Bi4S3Se3 (Pmc21) by r²SCAN → average volume per atom 27.6 Å³ per atom
InGa2Te3, neutral Te monovacancy (site 2 of 6) in a sheet, cell size N_atoms = 36 by PBEsol (remark: doubtful) → IP 5.12 eV
MgPd2Ag6 (C2/m) by r²SCAN → average DOS within approximately ±0.2 eV of the Fermi level 0.267 states/eV per atom
Sc4ZrAg(110) (P4/mmm), film thickness 9.0 Å by HSE06 → average DOS within approximately ±0.2 eV of the Fermi level 0.940 states/eV per atom
Sr6TiO8 (Fm-3m), Sc substitutional on Sr, site fraction 1/12 by MACE-MPA-0 (machine-learned potential) → energy of substitution -0.90 eV
NaAlSe2(001) (C2/m), film thickness 11.3 Å by TM → IP 6.27 eV
Co4Pt5Cu (P4/mmm) by r²SCAN-L (remark: doubtful: it includes the strain energy of another functional's geometry) → ΔEf -0.09 eV per atom
Ca2PtP (Amm2), (010) surface, 8.6 Å film by HISS (remark: doubtful: it includes the strain energy of another functional's geometry) → surface energy γ 0.81 J/m2
V15Rh (Pm-3m) by SOGGA → average DOS within approximately ±0.4 eV of the Fermi level 1.435 states/eV per atom
K3FeO2 (P41212) by PBEsol → highest spin magnetic moment among all atomic sites 2.498 μ_B
Cr23C6 (Fm-3m) by LDA (VWN) → average DOS within approximately ±0.4 eV of the Fermi level 0.861 states/eV per atom
MgSc4C2S(11-20) (P-6m2), film thickness 5.0 Å by LDA (remark: doubtful: it includes the strain energy of another functional's geometry) → surface energy γ 1.78 J/m2
Rh5Ni, (110) surface slab, approx. thickness: 8 Å, orientation: {100} (parent cubic basis) by optB88-vdW → WF 5.10 eV
Zr2FePd9 (P4/mmm), vanadium substitutional on Zr, site fraction 1/4 by r²SCAN → length of lattice vector a 3.942 Å, c 11.78 Å, mean dopant-site bond length (CN = 12) 2.776 Å, relative change in volume per atom -1.484 %
copper germanate (CuGeO3) (P21/c) by HISS → calculated VBM–CBM gap 4.41 eV; vs measured: CuGeO3 (Pmma): optical gap = 3.5 eV (roughly, at an unstated temperature, from the absorption edge)
ScCuIn(10-10) (P-62m), film thickness 19.0 Å by HSE06 (remark: doubtful) → average DOS within approximately ±0.2 eV of the Fermi level 0.341 states/eV per atom